First-principles data

Calculations on CoGeF4 (C2/c) with GGA-PBEsol yield a density of 4.559 g/cm³, a mean distance to the nearest neighbour of 2.030 Å, a lattice constant a of 7.017 Å, a lattice constant b of 10.89 Å, a lattice constant c of 5.106 Å and a β of the conventional cell of 129.2 °. Calculations on Ru2CoAgAl6 (Amm2) with HSE06 hybrid DFT yield a density of states within about 0.2 eV of the Fermi level of 0.265 states/eV per atom. With AK13, we obtain for FrKMnF5 (Pmmm) (+1.8% shear strain between [001] and [100]) a largest spin moment on one atom of 3.788 μB. With EAM (force field), we obtain for Ta2Ti3 (C2/m) a lowest optical phonon at the zone centre (negative if imaginary) of 100.0 cm⁻¹. Calculations on YbRuO3 (Pnma) with GGA-PBEsol yield a volume of 11.0 Å³/atom. With GGA-PBEsol, we obtain for Fe5Pb2Ge (I4/mmm) a density of states within about 0.2 eV of the Fermi level of 1.107 states/eV per atom, a spin polarisation near the Fermi level of -53.96 % and a largest spin moment on one atom of 2.564 μB. Calculations on MnAs2O6 (P-31m) (spins parallel) with HSE06 hybrid DFT yield a largest spin moment on one atom of 4.622 μB. With EAM (force field), we obtain for Ni5Cu2Au2 (Immm) (-2% biaxial strain in the (001) plane) an energy relative to the unstrained cell of 6.721 meV/atom and a mean in-plane stress, positive in tension of -4.432 GPa. Experiment gives unstrained Ag2O (Pn-3m) a volume of 17.98 Å³/atom (diffraction). With SOGGA11, we obtain for Ag2O (R-3m) (+1.2% biaxial strain in the (0001) plane) a volume of 15.2 Å³/atom. With GGA-PBEsol, we obtain for Zr8V (I4/mmm) (+3% biaxial strain in the (001) plane) a volume of 21.3 Å³/atom. With PET-OMat-S (machine-learned potential), we obtain for MgCdSnPbS4 (I-4) (remark: without LO-TO splitting) a highest zone-center phonon frequency of 282 cm-1. Calculations on Al5C3N (P63mc) with r2SCAN meta-GGA yield an elastic constant C33 of 399.4 GPa, an elastic constant C44 of 111.5 GPa, a Poisson's ratio (Hill average) of 0.215, a longitudinal speed of sound in a polycrystal of 10.65 km/s, a transverse speed of sound in a polycrystal of 6.415 km/s and an elastic Debye temperature of 942.3 K. With PET-OMat-S (machine-learned potential), we obtain for Ag2MnSiSe4 (I-4) a volume of 25.3 Å³/atom. With GGA-PBEsol, we obtain for MnFePtNi9 (P4mm) a volume of 11.0 Å³/atom. With r2SCAN+rVV10, we obtain for VReSe4 (Cm) (at 6 GPa) a density of states within about 0.2 eV of the Fermi level of 0.333 states/eV per atom. With WC, we obtain for NbW2AgAl5 (C2) (-1% biaxial strain in the (100) plane) a density of states within about 0.2 eV of the Fermi level of 0.557 states/eV per atom. With rev-vdW-DF2, we obtain for PtNO2F6 (Cmmm) a density of states within about 0.2 eV of the Fermi level of 0.708 states/eV per atom, a spin polarisation near the Fermi level of -71.44 % and a largest spin moment on one atom of 0.454 μB. With MACE-MPA-0 (machine-learned potential), we obtain for Ir8Ga (I4/mmm) a volume of 14.4 Å³/atom. Calculations on Ta2Pd (I4/mcm) with rSCAN yield a density of states within about 0.2 eV of the Fermi level of 0.880 states/eV per atom. With MACE-MPA-0 (machine-learned potential), we obtain for TaCo2Cu (Fm-3m) a lowest optical phonon at the zone centre (negative if imaginary) of 166.3 cm⁻¹. Calculations on MgZrO3 (R-3c) with N12 yield a volume of 11.7 Å³/atom. Calculations on ordered BaGeAs0.5P1.5 (C2) (-0.8% uniaxial strain along [001]) with M11 yield a calculated band gap of 4.67 eV. With DFT-LDA, we obtain for C14H12CoN2O10 (P-1) (at 2 GPa) a calculated band gap of 0.00 eV. Calculations on ordered Ba0.5Sr0.5Cd (R3m) with SOGGA yield a volume of 39.6 Å³/atom.